DFT results

Q: What does LDA give for orthorhombic TiSnTe₄ (#17) (remark: doubtful: it includes the strain energy of another functional's geometry)?
A: The E_form is -0.3 eV per atom.

Q: What does MACE-MPA-0 (machine-learned potential) give for rhombohedral Mg₃Ga₂O₆ (#160) (biaxial ε_∥ = -2.4%, (0001) plane)?
A: The V/N is 11 A^3/atom.

Task: estimate the r²SCAN+rVV10 result for Tl2ICl (Pm).
Answer: V/N 35 A^3/atom

Task: estimate the HSE06 result for rhombohedral La₂NCl (#166) (constrained to the La₂CCl lattice).
Answer: calculated E_g 0.0 eV

Q: What does GFN1-xTB (tight binding) give for tetragonal TiPd₇ (#139) (biaxial ε_∥ = +2.4%, (100) plane)?
A: The strain-induced change in total energy is 6.984 meV atom⁻¹ and the mean biaxial stress (tension positive) is 2.893 GPa.

Q: What does WC give for tetragonal Pd₂Ag₂Zn (#139)?
A: The density of states within about 0.2 eV of the Fermi energy is 0.247 states/eV per atom.

Task: estimate the DSH result for SnSiO4 (I-4).
Answer: calculated lowest direct bandgap 8.043 eV

Q: What does r²SCAN+rVV10 give for MoCo2B4 (Immm)?
A: The V/N is 8 A^3/atom.
As measured, MoCo2B4 (Immm) has a volume of 8.34 Å³/atom (diffraction).